Volume: calculated and measured

Ca3SiO5 (R3m): calculated: r2SCAN meta-GGA 12.73 Å³/atom | measured: 13.10 Å³/atom (diffraction)
D019 MoRh3 (P63/mmc): calculated: r2SCAN meta-GGA 14 Å³/atom; HSE06 hybrid DFT 13.74 Å³/atom; HSE12s 13.6 Å³/atom; CHGNet 0.3.0 (machine-learned potential) 14.47 Å³/atom; DFT (PBEsol) 13.79 Å³/atom; DFT (PBE) 14.29 Å³/atom; MACE-MPA-0 (machine-learned potential) 14.27 Å³/atom; DFT-LDA 13.55 Å³/atom | measured: 14.02 Å³/atom (diffraction)
Ba2Mg(PO4)2 (P21/c): calculated: r2SCAN meta-GGA 14.65 Å³/atom | measured: 14.52 Å³/atom (293 K, diffraction)
Ba7In2Se6F8 (C2/m): calculated: r2SCAN meta-GGA 24.27 Å³/atom | measured: 23.82 Å³/atom (153 K, diffraction)
VMnAs (P4/nmm): calculated: N12 12.47 Å³/atom; PET-OMat-S (machine-learned potential) 14.17 Å³/atom; DFT (PBEsol) 13.47 Å³/atom; MACE-MPA-0 (machine-learned potential) 13.53 Å³/atom; r2SCAN meta-GGA 14.92 Å³/atom; HSE06 hybrid DFT 15.23 Å³/atom | measured: 14.97 Å³/atom (diffraction)
Na5CuO2S (P4/mmm): calculated: r2SCAN meta-GGA 18.38 Å³/atom; r2SCAN+rVV10 18.15 Å³/atom; DFT (PBE) 19.12 Å³/atom | measured: 18.84 Å³/atom (diffraction)
C6H4IN3 (Cmce): calculated: r2SCAN+rVV10 12.74 Å³/atom | measured: 13.14 Å³/atom (120 K, diffraction)
C4H3NO4S4 (P21/c): calculated: r2SCAN+rVV10 12.51 Å³/atom | measured: 13.06 Å³/atom (180 K, diffraction)
In5S5Br (Pmn21): calculated: r2SCAN meta-GGA 24.86 Å³/atom; r2SCAN+rVV10 24.22 Å³/atom | measured: 23.90 Å³/atom (diffraction)
RbVI3 (P63cm): calculated: r2SCAN+U+rVV10 37.53 Å³/atom | measured: 37.76 Å³/atom (diffraction)
C4H6O6 (P-1): calculated: r2SCAN+rVV10 8.02 Å³/atom | measured: 8.67 Å³/atom (293 K, diffraction)
PbPdO2 (Imma): calculated: SevenNet-l3i5 (machine-learned potential) 15.96 Å³/atom; HSE06 hybrid DFT 15.22 Å³/atom; DFT (PBEsol) 14.92 Å³/atom; rev-vdW-DF2 15.3 Å³/atom; PET-OMat-S (machine-learned potential) 15.77 Å³/atom; r2SCAN meta-GGA 15.22 Å³/atom; DFT-LDA 14.5 Å³/atom; DFT (PBE) 15.76 Å³/atom | measured: 15.05 Å³/atom (diffraction)
Rb2Zn3(SeO3)4 (P21/c): calculated: DFT (PBEsol) 17.51 Å³/atom; DFT (PBE) 18.97 Å³/atom; HSE06 hybrid DFT 18.39 Å³/atom; PBE0 18.35 Å³/atom; revPBE 20.58 Å³/atom; r2SCAN meta-GGA 17.61 Å³/atom; vdW-DF2 18.43 Å³/atom; DFT-LDA 16.08 Å³/atom | measured: 17.32 Å³/atom (293 K, diffraction)
TlSb3F18 (P-3): calculated: r2SCAN+rVV10 14.41 Å³/atom | measured: 14.98 Å³/atom (200 K, diffraction)
C6H6N4O4 (Cc): calculated: r2SCAN+rVV10 8.85 Å³/atom | measured: 9.33 Å³/atom (90 K, diffraction)
CsZnPO4 (Pnma): calculated: r2SCAN meta-GGA 16.89 Å³/atom; r2SCAN+rVV10 16.31 Å³/atom | measured: 16.92 Å³/atom (diffraction)